Calculated properties

## InGa2P2Sb [#8]
r2SCAN results
harmonic mean of the directional hole effective masses: 0.141 m_e

## ordered Mg0.5Zn0.5Se [#160], (0001) plane strained biaxially by -1.2%
evGW0@r2SCAN results
calculated band gap: 3.39 eV

## ordered Ge0.7Si0.3 [#160], (11-20) plane strained biaxially by +0.8%
PBEsol results
ΔE vs. the undeformed cell: 1.503 meV atom⁻¹
average in-plane stress (tensile positive): 1.362 GPa

## CaZn3V2O8 [#166]
PET-OMat-S (machine-learned potential) results
Hill shear modulus: 52.76 GPa
Hill-averaged Young's modulus: 141.4 GPa
largest normal-mode wavenumber at the simulation cell's Brillouin-zone center: 692.3 cm-1
energy of mixing ΔE_mix (reference states: Ca2VO4 and Zn2VO4, both in space group Fd-3m): 13.93 meV atom⁻¹
Poisson's ratio (Voigt–Reuss–Hill average): 0.340
longitudinal wave velocity of the polycrystalline aggregate: 6.786 km/s

## Zr3Zn [#139]
r2SCAN results
calculated density: 6.847 g/cm3
mean NN distance: 3.024 Å
cell length a: 4.276 Å
lattice parameter c: 8.995 Å
average distance from the Zr site to its 12 nearest neighbors: 3.076 Å

## Ca2La4PdPt5 [#139]
HISS results
V/N: 23.8 Å3/atom

## V3Mo5 [#229]
PET-OMat-S (machine-learned potential) results
lowest optical-branch frequency at the BZ center (negative for an imaginary mode): 179.3 cm-1

## lithium arsenate (Li3AsO4) [#121]
HSE06 results
remark: without LO-TO splitting
top zone-centre optical mode: 822 cm-1
experiment: Li3AsO4 (Pnma): highest zone-centre phonon = 888 cm⁻¹ (powder, infrared absorption)

## Mg2TiNbO6 [#146]
MACE-MPA-0 (machine-learned potential) results
Hill shear modulus: 76.25 GPa
Hill-averaged Young's modulus: 198.4 GPa
single-crystal elastic constant C11: 275.8 GPa
single-crystal elastic constant C12: 126.5 GPa
single-crystal elastic constant C13: 112.6 GPa
single-crystal elastic constant C33: 245.1 GPa

## VIrRhZn [#44]
vdW-DF2 results
V/N: 14.9 Å3/atom

## Y2AuGe [Amm2]
HSE06 results
V/N: 23.8 Å3/atom

## VNbP2 [Pmc21]
optB88-vdW results
calculated band gap: 0.00 eV

## antifluorite potassium sulfide, +2% axial strain in the [111] direction
PBEsol results
cell length a: 7.364 Å
calculated density: 1.835 g/cm3
mean NN distance: 3.176 Å
shortest S–X distance (X in the first shell): 3.176 Å
longest S bond length in the first coordination shell: 3.227 Å
mean transverse normal strain: -0.597 %
experiment: unstrained K2S (cubic, Fm-3m): density = 1.74 g/cm³ (298 K); unstrained K2S (fluorite, Fm-3m): a = 7.39 Å (X-ray diffraction)

## V2Pt3 [#139]
r2SCAN results
remark: without LO-TO splitting
top zone-centre optical mode: 315 cm-1

## PtAgCu2 [#10]
PBEsol results
ρ(300 K): 3.7 μΩ·cm

## LiFeCl4 [#82]
HISS results
remark: doubtful: it relaxed to a cell whose proportions differ from the given one's by over 8%
harmonic mean of the directional hole effective masses: 1.884 m_e
Hill shear modulus: 2.41 GPa
Hill-averaged Young's modulus: 5.87 GPa
single-crystal elastic constant C11: 5.86 GPa
single-crystal elastic constant C12: 0.30 GPa
single-crystal elastic constant C13: 3.79 GPa

## Fr2RbH3 [#139]
PET-MAD-S 1.6 (machine-learned potential) results
remark: without LO-TO splitting
top zone-centre optical mode: 545 cm-1

## HfIr2Cu [#139]
r2SCAN results
phonon-induced electrical resistivity parallel to the basal plane at 300 K: 24.88 μΩ·cm
phonon-limited resistivity along the c axis at 300 K: 29.80 μΩ·cm
λ: 0.648
electron mean free path (EMFP) at 300 K: 4.491 nm

## TaNbGe [I4mm]
HSE12s results
calculated band gap: 0.00 eV

## AuPt [#187]
HSE06 results
D(E) averaged from about 0.2 eV below to about 0.2 eV above EF: 0.545 states/eV per atom
mean Fermi velocity ⟨vF⟩: 6.472 10⁵ m/s

## Hg4ZnS2Se3 [#44]
PET-OMat-S (machine-learned potential) results
remark: without LO-TO splitting
top zone-centre optical mode: 274 cm-1

## Ga2B2AsP3 [#6]
r2SCAN results
calculated density: 4.220 g/cm3
mean NN distance: 2.077 Å
cell length a: 5.848 Å
unit-cell edge length b: 3.532 Å
lattice parameter c: 6.267 Å
∠(a, c) of the conventional cell: 90.17 deg

## Au4SnSb [#12]
PET-OMAD-S (machine-learned potential) results
ΔHf: -0.01 eV/atom

## Pt2Mo-type VNi2 [Immm], -1.6% biaxial strain in the (001) plane
HSE06 results
calculated band gap: 0.00 eV

## Ca2PSb2 [#71]
HSE06 results
ΔHf: -0.76 eV/atom

## LiBiOSe [#129], (001) plane strained biaxially by -0.75%
PBEsol results
V/N: 17.3 Å3/atom

## Nb3Mo2Co [#123]
PET-OMat-S (machine-learned potential) results
ΔHf: -0.06 eV/atom

## In4N2PAs [#82], (001) plane strained biaxially by +1.5%
r2SCAN results
lowest optical-branch frequency at the BZ center (negative for an imaginary mode): 74.76 cm-1

## hydrogen chloride (HCl) [#186]
PBEsol results
remark: without LO-TO splitting
top zone-centre optical mode: 2776 cm-1
experiment: HCl (Cmc21): highest zone-centre phonon = 2748 cm⁻¹ (77 K, vibrational spectroscopy)

## YCo2Ge2 [I4/mmm], +1.5% biaxial strain in the (001) plane
PBEsol results
lowest optical-branch frequency at the BZ center (negative for an imaginary mode): 141.8 cm-1

## Ir2Mg3 [#164]
PET-OMat-S (machine-learned potential) results
lowest optical-branch frequency at the BZ center (negative for an imaginary mode): 79.42 cm-1

## LaY3Sb2Se2 [#6]
r2SCAN results
calculated density: 5.957 g/cm3
mean NN distance: 2.989 Å
cell length a: 7.418 Å
unit-cell edge length b: 4.309 Å
lattice parameter c: 7.470 Å
∠(a, c) of the conventional cell: 109.6 deg